Calculated properties

- SrI2 (Pnma), (001) surface, 4.3 Å film: GGA-PBE electron affinity 2.9 eV
- 3R-molybdenum disulfide, nanosheet, thickness 1 layer: DFT-LDA electron affinity 4.2 eV; vs measured: MoS2 (P63/mmc): electron affinity 4 eV
- titanium orthosilicate (TiSiO4) (Imm2), (1 1 0)-oriented surface, 4.9 Å thick: HSE electron affinity 5.3 eV
- corundum-type indium oxide (R-3c), (0001)-oriented surface, 9.7 Å thick: GGA-PBE electron affinity 5.1 eV; vs measured: In2O3 (Ia-3): electron affinity 4.45 eV
- ordered Rb0.5K0.5Br0.5I0.5 (P4/mmm), (1 1 0)-oriented surface, 10.6 Å thick: PBE+D3(BJ) electron affinity 1.6 eV
- orthorhombic germanium selenide, nanosheet, layer count 4: PBE0@PBE electron affinity 3.2 eV; vs measured: GeSe (Pnma): electron affinity 4.27 eV (ionisation energy less the band gap)
- GeSi2N4 (P21/m), (010) surface, 5.9 Å film: GGA-PBEsol electron affinity 4.5 eV
- Al3PAs2 (Cc), (0 1 0)-oriented surface, 11.9 Å thick: HSE06@PBE electron affinity 4.2 eV
- PbAu2BaO4 (C2/m), (0 1 0)-oriented surface, 3.8 Å thick: GGA-PBE electron affinity 4.9 eV
- GeS2 (P3221), (0001) surface, 9.2 Å film: r²SCAN electron affinity 5.3 eV
- β-GaInO3, (1 0 0)-oriented surface, 12.9 Å thick: PBEsol+D3(BJ) electron affinity 5.2 eV
- PtK2C2 (P-3m1), (11-20)-oriented surface, 12.7 Å thick: DFT-LDA electron affinity 2.2 eV
- YLuSe2F2 (R-3m), (11-20) surface, 6.1 Å film: HSE electron affinity 2.5 eV
- InSbTe3 (R3m), nanosheet, layer count 2: DFT-LDA (remark: doubtful) electron affinity 5.1 eV
- diamond-cubic Ge (Fd-3m), (110) surface, 4.0 Å film, hydrogen-capped: rSCAN electron affinity 3.0 eV
- PbSe (Cmcm), sheet, 1 layer: HSE06@PBE electron affinity 2.9 eV; vs measured: PbSe (Fm-3m): electron affinity 4.2 eV
- ordered PtS0.25Se1.75, nanosheet: GGA-PBE (remark: doubtful) electron affinity 4.3 eV
- Ga4AlAs5 (Cm), (11-20) surface, 4.0 Å film: r²SCAN electron affinity 3.6 eV
- ordered Mg0.75Zn0.25O (R-3m), (11-20)-oriented surface, 4.5 Å thick: HSE electron affinity 3.2 eV
- Al2GeSiO7 (Cm), (0 1 0)-oriented surface, 3.9 Å thick: GGA-PBEsol (remark: doubtful: the cell's symmetry or starting geometry may have kept it from a lower structure) electron affinity 4.5 eV
- m-zirconia, (0 1 0)-oriented surface, 7.8 Å thick: GGA-PBE electron affinity 1.6 eV; vs measured: ZrO2 (phase not stated): electron affinity 2.07 eV
- GeTiO3 (R-3), nanosheet, thickness 1 layer: rev-vdW-DF2 electron affinity 4.1 eV
- CuPt-ordered In0.5Ga0.5P (R3m), (11-20)-oriented surface, 6.1 Å thick: PW91 electron affinity 4.6 eV
- Si4H, nanosheet, Br substitution at the outermost H sites: GGA-PBEsol electron affinity 4.6 eV